Q: What does PBEsol give for MgMn3Te4 (P-4m2)?
A: The largest local magnetic moment (spin contribution) is 4.043 μB.

Task: estimate the GW (G0W0@PBE) result for Li3N (P6/mmm) (+1% biaxial strain in the (0001) plane).
Answer: theoretical min. direct gap 1.944 eV

Q: What does PBE give for GeHfN2 (R-3m)?
A: The lowest zone-center optical phonon frequency (negative if imaginary) is -160.2 1/cm.

Q: What does PBE give for monoclinic SiO2 (silicon dioxide) (#5) ((001) in-plane biaxial strain of -0.75%)?
A: The longest center-to-vertex distance in the Si coordination polyhedron is 1.650 Å and the strain perpendicular to the (001) plane is 0.557 %.

Q: What does SCAN give for cubic Ni-Sn compound NiSn (#221)?
A: The volume per atom is 15.6 Å3/atom.
Experiment gives NiSn (P63/mmc) a volume of 18.18 Å³/atom (diffraction).

Task: estimate the r²SCAN result for Sr3O2S (P-3m1).
Answer: conduction-band effective mass 0.47 m_e

Task: estimate the r²SCAN result for monoclinic Ti3WSi3Ge (#6) ((001) in-plane biaxial strain of -1.2%).
Answer: volume per atom 14.8 Å3/atom

Q: What does LDA give for a nanosheet of CdSnS3 (cadmium tin sulfide)?
A: The theoretical band gap E_g is 0.00 eV.

Q: What does PBE give for monoclinic ordered Hf0.5Ti0.5WSi2 (#6) (remark: doubtful: it includes the strain energy of another functional's geometry)?
A: The formation energy is -0.37 eV atom⁻¹.

Q: What does rSCAN give for monoclinic Nb3TiO8 (niobium titanium oxide) (#12) (remark: doubtful: it includes the strain energy of another functional's geometry)?
A: The formation energy is -2.96 eV atom⁻¹.

Task: estimate the PBEsol result for MgZnO2 (R3m).
Answer: formation energy -2.08 eV atom⁻¹

Q: What does MACE-MPA-0 (machine-learned potential) give for rhombohedral In3B2P2As3 (#160)?
A: The lowest zone-center optical phonon frequency (negative if imaginary) is 26.56 1/cm.

Task: estimate the PBE result for CdZn3Te4 (P3m1) (+0.5% uniaxial strain along [0001]).
Answer: average strain perpendicular to the loading direction -0.117 %

Q: What does PBEsol give for orthorhombic Ti-W compound TiW2 (#69)?
A: The average DOS within approximately ±0.2 eV of the Fermi level is 0.981 states/eV per atom and the ⟨v_F⟩ is 4.613 10⁵ m/s.

Q: What does PBE+D3(BJ) give for trigonal ordered ZrS0.5Se0.75Te0.75 (#156)?
A: The bulk modulus is 38 GPa.

Task: estimate the PET-OMat-S (machine-learned potential) result for rhombohedral CuInSe2 (copper indium selenide) (#160) (uniaxial [11-20] strain of -1%).
Answer: strain energy E_s 0.483 meV atom⁻¹ and σ_uniaxial (tensile > 0) -0.602 GPa

Task: estimate the PET-OMat-S (machine-learned potential) result for tetragonal HfTi2VO8 (hafnium titanium vanadium oxide) (#115).
Answer: volume per atom 12.3 Å3/atom

Task: estimate the CHGNet 0.3.0+D3(BJ) (machine-learned potential) result for Sr2NCl (R-3m) (+2% biaxial strain in the (0001) plane) (remark: without LO-TO splitting).
Answer: highest phonon wavenumber at q = 0 (without LO–TO splitting) 296 1/cm

Task: estimate the vdW-DF-C09 result for monoclinic Hf2ZrMoC4 (hafnium zirconium molybdenum carbide) (#12).
Answer: average DOS within approximately ±0.2 eV of the Fermi level 0.359 states/eV per atom

Q: What does rev-vdW-DF2 give for orthorhombic H2SeO4 (#19) (+1% strain along [010], no Poisson relaxation)?
A: The strain energy E_s is -0.058 meV atom⁻¹ and the σ_uniaxial (tensile > 0) is 0.367 GPa.

Task: estimate the SevenNet-l3i5 (machine-learned potential) result for rhombohedral ordered Cd0.5Zn0.5SnO3 (#146).
Answer: arithmetic mean of the Voigt and Reuss shear moduli 37.05 GPa, VRH Young's modulus 101.5 GPa, C11 244.2 GPa, C12 126.4 GPa, C13 77.04 GPa and C33 163.1 GPa

Task: estimate the PBE+D3(BJ) result for 3R-molybdenum(IV) sulfide (uniaxial [11-20] strain of +2.4%).
Answer: average strain perpendicular to the loading direction -0.550 %

Q: What does PBEsol give for trigonal ZrCr2N3 (zirconium chromium nitride) (#164)?
A: The formation energy is -0.96 eV atom⁻¹.

Task: estimate the PBEsol result for L10 GaMn (#123).
Answer: average DOS within approximately ±0.2 eV of the Fermi level 0.462 states/eV per atom, ⟨v_F⟩ 5.262 10⁵ m/s, spin polarisation of the electronic states near the Fermi level -26.44 % and largest local magnetic moment (spin contribution) 2.376 μB